Simulation summary

Compound	Symmetry	System	Theory	Atomic volume [Å^3/atom]	experiment
Mg2SSe	No. 123	-0.75% uniaxial deformation along [110]	r2SCAN	18.9	-
LiNbF3	P63/mmc	-	PBEsol	17.4	-
Cs2RbAsBr6	No. 225	+1% equibiaxial strain in (001)	r2SCAN	40.9	-
Ca2AlTaO6	No. 123	-	revPBE	12.0	-
WS2	P63/mmc	-1.2% biaxial strain in the (0001) plane	PBE+D3(BJ)	17.1	unstrained WS2 (P63/mmc): volume 17.68 Å³/atom (diffraction)
TaMnFe4	No. 187	-	SevenNet-l3i5 (machine-learned potential)	12.4	-
InGa3Al2P6	No. 115	-	PBEsol	21.0	-
InGa3As2Sb2	No. 35	-1% equibiaxial strain in (001)	PBE+D3	27.7	-
silver difluoride (AgF2)	No. 136	-	PBE+D3(BJ)	15.0	AgF2 (Pbca): volume 13.59 Å³/atom (diffraction)
Si5C4Ge	No. 44	-	PET-OMat-S (machine-learned potential)	12.1	-
Al2AsSb	R3m	-1.6% biaxial strain in the (0001) plane	PBE+D3	25.7	-
CdHgS2	No. 8	-	PBEsol	25.1	-